Simulation summary

We ran HSE06 on tetragonal TiLaKO4 (P4/nmm) (+1.6% biaxial strain in the (001) plane, other dimensions held) and found that its theoretical smallest direct gap is 4.154 eV. As measured, unstrained TiLaKO4 (P4/nmm) has a band gap of 4.09 eV (powder).

When tetragonal AlInO3 (I4/mcm) is calculated with PBEsol, the theoretical smallest direct gap is 0.822 eV.

When monoclinic Ga2ScBP4 (Pm) is calculated with PBE, the theoretical smallest direct gap is 0.906 eV.

We ran HSE06 on orthorhombic TiGeO4 (Cmmm) and found that its theoretical smallest direct gap is 2.809 eV.

When rhombohedral Mg6TeSeO12 (R-3) is calculated with PBE0@PBE, the theoretical smallest direct gap is 5.647 eV.

We ran PBEsol+D3 on rhombohedral PbCdS2 (R3m) (on the lattice of CdHgS2) and found that its theoretical smallest direct gap is 1.581 eV.

When tetragonal ordered Ge2.5Si0.5N4 (I-4) (+4.5% shear strain between [100] and [001]) is calculated with r²SCAN, the theoretical smallest direct gap is 2.676 eV.

We ran HSE06+D3(BJ) on rock-salt BaSe (Fm-3m) and found that its theoretical smallest direct gap is 3.123 eV. In experiments on BaSe (Fm-3m), the smallest direct gap is 3.66 eV (NaCl structure, 2 K, at X).